| compound | space group | case | method | remark | result | measured |
|---|---|---|---|---|---|---|
| YTaIr₂Sb₂ | Pmn2₁, orthorhombic | - | DFT-HSE06 | - | calculated minimum direct band gap 1.752 eV; reciprocal of the direction-averaged inverse hole effective mass 0.454 m₀ | - |
| Fe₃Al₂Si(10-10) | P6₃/mmc, hexagonal | t_film = 12.4 Å | DFT-HSE06 | doubtful: it includes the strain energy of another functional's geometry | surface energy per unit area 1.64 J/m² | - |
| NbPt₉Ga₂ | P4/mmm, tetragonal | Si_Ga, 1-in-4 replacement | HSEsol | - | electronic density of states near the Fermi level (within about 0.4 eV) 0.267 states/eV per atom | - |
| T′-phase La₂CuO₄ | - | Ti_La, 1-in-10 replacement | DFT-PBEsol | - | electronic density of states near the Fermi level (within about 0.4 eV) 0.095 states/eV per atom | - |
| Na2Li4W3O12 | P-1 | - | DFT-PBEsol | - | bulk elastic modulus 35 GPa | - |
| Rh4PtGa5 | P4/mmm | (110) surface, 6.2 Å film | DFT-HSE06 | - | WF 4.75 eV | - |
| Cr₂Se₃ | P-31c, trigonal | - | DFT-PBEsol | - | electronic density of states near the Fermi level (within about 0.4 eV) 0.366 states/eV per atom; largest local magnetic moment (spin contribution) 2.963 μB | Cr2Se3 (R-3): ordered moment = 2.6 μB (for Cr, 6.5 K, quoted from the magnetic structure study of Adachi et al.) |
| Y3Cu2Zn4 | C2/m | (001) surface, 15.1 Å film | DFT-HSE06 | - | calculated band gap E_g 0.00 eV | - |